DFT results

1. trigonal Mg$_2$ZnO$_3$ (magnesium zinc oxide) [P3m1, trigonal], +1.6% equibiaxial strain in (0001): DFT-LDA lattice parameter along the a axis 3.290 Å, c-axis lattice parameter 14.78 Å, mass per unit volume 3.883 g/cm³, mean nearest-neighbour distance 1.961 Å, minimum distance from O to its nearest neighbors 1.952 Å, distance from O to its farthest first-shell neighbor 1.991 Å
2. alpha-H$_2$NNa [Fddd, orthorhombic], uniaxial strain ∥ [001]: +3%: DFT (PBEsol) lattice parameter along the a axis 7.782 Å, b-axis lattice constant 8.925 Å, c-axis lattice parameter 10.44 Å, mass per unit volume 1.429 g/cm³, mean nearest-neighbour distance 1.381 Å, minimum distance from N to its nearest neighbors 1.035 Å; vs experiment: H2NNa (Fddd): a = 8.949, b = 10.456, c = 8.061 Å (on the paper's own axes); unstrained H2NNa (Fddd): density 1.39 g/cm³ (298 K)
3. orthorhombic Cu$_6$SnSb (copper tin antimonide) [Pmm2, orthorhombic], uniaxial strain ∥ [001]: -1.5%: DFT (PBE) lattice parameter along the a axis 4.362 Å, b-axis lattice constant 5.594 Å, c-axis lattice parameter 4.846 Å, mass per unit volume 8.732 g/cm³, mean nearest-neighbour distance 2.649 Å, minimum distance from Cu to its nearest neighbors 2.608 Å
4. tetragonal AsFe$_2$, +0.75% equibiaxial strain in (001): DFT (PBE) lattice parameter along the a axis 3.698 Å, c-axis lattice parameter 5.750 Å, mass per unit volume 7.883 g/cm³, mean nearest-neighbour distance 2.407 Å, minimum distance from As to its nearest neighbors 2.395 Å, distance from As to its farthest first-shell neighbor 2.629 Å; vs experiment: unstrained AsFe2 (P4/nmm): a = 3.628, c = 5.978 Å (295 K, powder X-ray diffraction)
5. monoclinic Ca-Co-In compound Ca$_2$Co$_2$In [C2, monoclinic]: DFT (PBE) lattice parameter along the a axis 9.710 Å, b-axis lattice constant 5.748 Å, c-axis lattice parameter 7.843 Å, conventional unit cell angle β 102.8 °
6. tetragonal Cs$_2$NiO$_2$ (cesium nickel oxide) [I4/mmm, tetragonal], -0.8% equibiaxial strain in (001): DFT (PBEsol) lattice parameter along the a axis 4.318 Å, c-axis lattice parameter 13.47 Å, mass per unit volume 4.715 g/cm³, mean nearest-neighbour distance 2.228 Å, minimum distance from Cs to its nearest neighbors 3.046 Å, distance from Cs to its farthest first-shell neighbor 3.070 Å; vs experiment: unstrained Cs2NiO2 (I4/mmm): a = 4.407, c = 13.561 Å (298 K, powder X-ray diffraction)
7. Mn4Te3Se [R-3m]: DFT (PBEsol) lattice parameter along the a axis 7.893 Å, c-axis lattice parameter 9.645 Å, mass per unit volume 6.525 g/cm³, mean nearest-neighbour distance 2.788 Å, minimum distance from Te to its nearest neighbors 2.788 Å, distance from Te to its farthest first-shell neighbor 2.788 Å
8. hexagonal Rb$_3$Sb, -2.4% equibiaxial strain in (0001): DFT (PBEsol) lattice parameter along the a axis 6.138 Å, c-axis lattice parameter 11.22 Å, mass per unit volume 3.432 g/cm³, mean nearest-neighbour distance 3.639 Å, minimum distance from Sb to its nearest neighbors 3.544 Å, distance from Sb to its farthest first-shell neighbor 4.009 Å; vs experiment: unstrained Rb3Sb (Na3As type, P63/mmc): a = 6.283, c = 11.18 Å; unstrained Rb3Sb (cubic): density 3.64 g/cm³ (X-ray density)
9. tetragonal CdS$_2$Te$_2$Zn$_3$ [P-4m2, tetragonal], +0.8% equibiaxial strain in (001): DFT (PBE) lattice parameter along the a axis 4.220 Å, c-axis lattice parameter 11.73 Å, mass per unit volume 4.988 g/cm³, mean nearest-neighbour distance 2.532 Å, minimum distance from S to its nearest neighbors 2.427 Å, distance from S to its farthest first-shell neighbor 2.440 Å
10. SnSiMoO6 [R3]: rev-vdW-DF2 lattice parameter along the a axis 5.072 Å, c-axis lattice parameter 13.85 Å, mass per unit volume 5.468 g/cm³, mean nearest-neighbour distance 1.858 Å
11. CuNiGaF6 [P321]: PBE+U lattice parameter along the a axis 8.897 Å, c-axis lattice parameter 4.746 Å
12. monoclinic GeN$_4$Si$_2$ [Pm, monoclinic], uniaxial strain ∥ [001]: -1.6%: DFT (PBEsol) lattice parameter along the a axis 7.772 Å, b-axis lattice constant 2.973 Å, c-axis lattice parameter 7.642 Å, mass per unit volume 3.983 g/cm³, mean nearest-neighbour distance 1.751 Å, minimum distance from Ge to its nearest neighbors 1.796 Å
13. tetragonal N$_3$Nb$_4$: DFT (PBEsol) lattice parameter along the a axis 4.352 Å, c-axis lattice parameter 8.570 Å, mass per unit volume 8.462 g/cm³, mean nearest-neighbour distance 2.152 Å, minimum distance from N to its nearest neighbors 2.143 Å, distance from N to its farthest first-shell neighbor 2.176 Å; vs experiment: a = 4.386, c = 8.683 Å (γ); NbN0.75 (alloy, γ, I4/mmm): density 8.32 g/cm³ (pycnometric)
14. rhombohedral O$_3$V$_2$, uniaxial strain ∥ [0001]: -2.4%: DFT (PBEsol) lattice parameter along the a axis 4.821 Å, c-axis lattice parameter 13.89 Å, mass per unit volume 5.342 g/cm³, mean nearest-neighbour distance 1.940 Å, minimum distance from O to its nearest neighbors 1.940 Å, distance from O to its farthest first-shell neighbor 2.010 Å; vs experiment: unstrained O3V2 (R-3c): density 4.87 g/cm³ (293 K); unstrained O3V2 (corundum, R-3c): a = 4.952, c = 14.005 Å (298 K)
15. C15 YFe2 [Fd-3m], -1.5% biaxial strain in the (111) plane: DFT (PBE) lattice parameter along the a axis 7.232 Å, mass per unit volume 7.048 g/cm³, mean nearest-neighbour distance 2.688 Å, minimum distance from Y to its nearest neighbors 2.975 Å, distance from Y to its farthest first-shell neighbor 3.167 Å, strain along the (111) plane normal 1.267 %; vs experiment: unstrained YFe2 (MgCu2 type (C15), Fd-3m): a = 7.363 Å
16. rhombohedral ZnSnCl$_6$ (zinc tin chloride) [R-3, rhombohedral]: DFT (PBE) lattice parameter along the a axis 6.323 Å, c-axis lattice parameter 16.95 Å, mass per unit volume 3.367 g/cm³, mean nearest-neighbour distance 2.494 Å
17. monoclinic Ba$_3$FeNb$_2$O$_9$ (barium iron niobium oxide) [C2/m, monoclinic]: PBE+U lattice parameter along the a axis 10.11 Å, b-axis lattice constant 5.896 Å, c-axis lattice parameter 7.222 Å, conventional unit cell angle β 90.90 °
18. monoclinic CN$_7$Nb$_8$ [C2/m, monoclinic], uniaxial strain ∥ [100]: -1%: r2SCAN meta-GGA lattice parameter along the a axis 10.24 Å, b-axis lattice constant 5.993 Å, c-axis lattice parameter 7.555 Å, mass per unit volume 8.314 g/cm³, mean nearest-neighbour distance 2.199 Å, minimum distance from Nb to its nearest neighbors 2.198 Å
19. orthorhombic CrAs (chromium arsenide) [Pnma, orthorhombic], -1.6% equibiaxial strain in (100): DFT (PBE) lattice parameter along the a axis 5.725 Å, b-axis lattice constant 3.520 Å, c-axis lattice parameter 6.173 Å, mass per unit volume 6.777 g/cm³, mean nearest-neighbour distance 2.458 Å, minimum distance from As to its nearest neighbors 2.458 Å; vs experiment: CrAs (oP8, Pnma): a = 3.49 Å (on the paper's own axes); unstrained CrAs (B31 (MnP type), Pnma): density 6.81 g/cm³
20. WC-type NW, 10 GPa: DFT (PBE) lattice parameter along the a axis 2.840 Å, c-axis lattice parameter 2.888 Å, mass per unit volume 16.29 g/cm³, mean nearest-neighbour distance 2.185 Å, average of the 6 shortest interatomic distances from the N site 2.185 Å; vs experiment: NW (hexagonal, P-6m2) at ambient pressure: density 15940 kg/m³; NW (hexagonal, WC type (Bh), P-6m2): a = 2.893, c = 2.826 Å (possibly oxygen-containing)
21. K2PbSnO3 [C2]: DFT (PBEsol) lattice parameter along the a axis 11.74 Å, b-axis lattice constant 8.354 Å, c-axis lattice parameter 8.353 Å, mass per unit volume 5.134 g/cm³, mean nearest-neighbour distance 2.295 Å, conventional unit cell angle β 134.4 °
22. CoPd [P3m1], +2.4% uniaxial strain along [0001]: DFT (PBE) lattice parameter along the a axis 2.674 Å, c-axis lattice parameter 13.11 Å, mass per unit volume 10.14 g/cm³, mean nearest-neighbour distance 2.589 Å, minimum distance from Co to its nearest neighbors 2.449 Å, distance from Co to its farthest first-shell neighbor 2.698 Å
23. tetragonal CdSSnTe [P4/mmm, tetragonal], 4 GPa: r2SCAN meta-GGA lattice parameter along the a axis 4.194 Å, c-axis lattice parameter 5.655 Å, mass per unit volume 6.522 g/cm³, mean nearest-neighbour distance 2.828 Å, average of the 6 shortest interatomic distances from the Cd site 2.920 Å
24. tetragonal Pt-Cu-Al compound PtCuAl$_4$ [I422, tetragonal]: DFT (PBE) lattice parameter along the a axis 6.123 Å, c-axis lattice parameter 5.012 Å, mass per unit volume 6.479 g/cm³, mean nearest-neighbour distance 2.589 Å
25. PtNi3GeSi3 [Pm], +1.5% biaxial strain in the (010) plane: DFT (PBEsol) lattice parameter along the a axis 5.346 Å, b-axis lattice constant 3.366 Å, c-axis lattice parameter 5.817 Å, mass per unit volume 8.377 g/cm³, mean nearest-neighbour distance 2.326 Å, minimum distance from Ge to its nearest neighbors 2.306 Å
26. tetragonal LiSrGaP$_2$ (lithium strontium gallium phosphide) [I-4m2, tetragonal], uniaxial strain ∥ [110]: -2%: DFT (PBEsol) lattice parameter along the a axis 3.868 Å, c-axis lattice parameter 12.75 Å, mass per unit volume 3.939 g/cm³, mean nearest-neighbour distance 2.588 Å, minimum distance from Sr to its nearest neighbors 3.189 Å, distance from Sr to its farthest first-shell neighbor 3.255 Å
27. rhombohedral Ni-Al compound NiAl$_3$ [R-3m, rhombohedral], uniaxial strain ∥ [0001]: +1.5%: DFT (PBE) lattice parameter along the a axis 2.847 Å, c-axis lattice parameter 25.01 Å, mass per unit volume 3.962 g/cm³, mean nearest-neighbour distance 2.569 Å, minimum distance from Al to its nearest neighbors 2.479 Å, distance from Al to its farthest first-shell neighbor 2.847 Å; vs experiment: unstrained NiAl3 (Pnma): density 4 g/cm³
28. NbSe$_2$SnTe$_2$, ultrathin sheet: DFT (PBE) lattice parameter along the a axis 3.752 Å, b-axis lattice constant 7.220 Å, mean nearest-neighbour distance 2.694 Å, thickness excluding van der Waals radii 3.277 Å, minimum distance from Se to its nearest neighbors 2.490 Å, distance from Se to its farthest first-shell neighbor 2.572 Å
29. trigonal N$_2$SiZn [P3m1, trigonal], uniaxial strain ∥ [1-100]: -0.8%: DFT (PBEsol) lattice parameter along the a axis 3.028 Å, c-axis lattice parameter 5.216 Å, mass per unit volume 4.845 g/cm³, mean nearest-neighbour distance 1.777 Å, minimum distance from Zn to its nearest neighbors 1.936 Å, distance from Zn to its farthest first-shell neighbor 2.081 Å
30. rhombohedral InGaCuO$_4$ (indium gallium copper oxide) [R3m, rhombohedral], uniaxial strain ∥ [11-20]: -0.75%: DFT (PBE) lattice parameter along the a axis 3.432 Å, c-axis lattice parameter 24.95 Å, mass per unit volume 6.146 g/cm³, mean nearest-neighbour distance 1.998 Å, minimum distance from Cu to its nearest neighbors 1.993 Å, distance from Cu to its farthest first-shell neighbor 2.174 Å
31. Cu2CoSnS4 [Fmm2], +2% biaxial strain in the (001) plane: DFT (PBEsol) lattice parameter along the a axis 7.678 Å, b-axis lattice constant 7.710 Å, c-axis lattice parameter 10.19 Å, mass per unit volume 4.769 g/cm³, mean nearest-neighbour distance 2.261 Å, minimum distance from Cu to its nearest neighbors 2.266 Å; vs experiment: unstrained Cu2CoSnS4 (tetragonal, I-42m): density 4.56 g/cm³ (calculated from lattice parameters, X-ray)
32. monoclinic ordered Ga$_{0.75}$Al$_{0.25}$P [Cm, monoclinic], -1.5% equibiaxial strain in (001): DFT (PBE) lattice parameter along the a axis 14.24 Å, b-axis lattice constant 3.828 Å, c-axis lattice parameter 6.751 Å, mass per unit volume 3.646 g/cm³, mean nearest-neighbour distance 2.365 Å, minimum distance from P to its nearest neighbors 2.357 Å